r²SCAN+rVV10 gives AgAlSiSe₄ in I4̄ a computed E_g (direct) of 2.87 eV.
HSE06 hybrid DFT predicts that NaPb2ICl4 in C2/m has a computed E_g (direct) of 3.56 eV, a computed E_g^SOC of 2.71 eV and a computed direct gap E_g,dir with spin-orbit coupling included of 2.83 eV.
HSE06 hybrid DFT predicts that Tl₃CeBr₂Cl₆ in P2/m has a computed E_g (direct) of 1.02 eV.
r2SCAN meta-GGA predicts that SrBi₇Ti₆O₂₄ in P1 has a computed E_g (direct) of 0.42 eV and a computed E_g^SOC of 0.24 eV.
HSE06 hybrid DFT gives ZnIn₂TeS₃ in P2/m a computed E_g (direct) of 1.65 eV, a computed E_g^SOC of 1.53 eV and a computed direct gap E_g,dir with spin-orbit coupling included of 1.53 eV.
HSE06 hybrid DFT predicts that 2H-WS₂ has a computed E_g (direct) of 2.25 eV, a computed E_g^SOC of 1.52 eV and a computed direct gap E_g,dir with spin-orbit coupling included of 2.03 eV. As measured, it has a smallest direct gap of 1.98 eV (300 K, A exciton transition energy, exciton binding not added) and a band gap of 1.4 eV (layered van der Waals crystal, 300 K, ionic liquid-gated ambipolar transistor transfer curves).
r²SCAN+rVV10 predicts that NaYAt4 in P2/m has a computed E_g (direct) of 2.25 eV, a computed E_g^SOC of 1.38 eV and a computed direct gap E_g,dir with spin-orbit coupling included of 1.38 eV.
HSE06 hybrid DFT predicts that NaV6O11 in Cmc21 has a computed E_g (direct) of 1.43 eV.
HSE06 hybrid DFT gives Sn₃O₄ in P4₂/mbc a computed E_g (direct) of 2.44 eV, a computed E_g^SOC of 2.35 eV and a computed direct gap E_g,dir with spin-orbit coupling included of 2.42 eV. In experiments on Sn3O4 (phase not stated), the optical gap is 2.62 eV (hydrothermally grown microspheres).
HSE06 hybrid DFT predicts that CeNi(BO3)2 in R-3 has a computed E_g (direct) of 2.99 eV.
HSE06 hybrid DFT predicts that NaCrZr2F11 in C2/m has a computed E_g (direct) of 3.36 eV.
HSE06 hybrid DFT predicts that MnIn₂TiO₆ in R3 has a computed E_g (direct) of 2.89 eV.
HSE06 hybrid DFT predicts that Li₃CrV₂Se₆ in C2/m has a computed E_g (direct) of 0.82 eV.
HSE06 hybrid DFT gives MgIn₂F₄ in C2/c a computed E_g (direct) of 1.92 eV and a computed E_g^SOC of 1.79 eV.
HSE06 hybrid DFT gives Tl3YBi2Se6 in C2/m a computed E_g (direct) of 1.62 eV, a computed E_g^SOC of 0.77 eV and a computed direct gap E_g,dir with spin-orbit coupling included of 1.16 eV.
GW (G₀W₀@r²SCAN) gives calcite-type AlBO3 in R-3c a computed E_g (direct) of 9.57 eV, a VBM quasiparticle weight Z of 0.82 and a QP weight at the CBM of 0.86.
HSE06 hybrid DFT predicts that CoIrSb₆ in C2/m has a computed E_g (direct) of 0.46 eV, a computed E_g^SOC of 0.46 eV and a computed direct gap E_g,dir with spin-orbit coupling included of 0.46 eV.
HSE06 hybrid DFT predicts that Nd2CuO4 in Cmce (remark: 4f levels left out) has a computed E_g (direct) of 3.53 eV.
r²SCAN+U gives FeZr₃F₁₅ in R3̄c a computed E_g (direct) of 4.38 eV.
HSE06 hybrid DFT predicts that ZnC₈O₄F₄·4H₂O in P1̄ has a computed E_g (direct) of 4.45 eV and a computed E_g^SOC of 4.45 eV.
HSE06 hybrid DFT gives Ta₃TeI₄Cl₃ in P3m1 a computed E_g (direct) of 1.54 eV, a computed E_g^SOC of 1.47 eV and a computed direct gap E_g,dir with spin-orbit coupling included of 1.53 eV.
r2SCAN meta-GGA predicts that SrCuSbS₃ in P2₁/m has a computed E_g (direct) of 1.07 eV and a computed E_g^SOC of 0.96 eV.
HSE06 hybrid DFT predicts that CrSbO₂F₆ in P1̄ has a computed E_g (direct) of 2.82 eV and a computed E_g^SOC of 2.81 eV.
HSE06 hybrid DFT predicts that Tl₂UCl₄F₂ in C2/m has a computed E_g (direct) of 3.64 eV.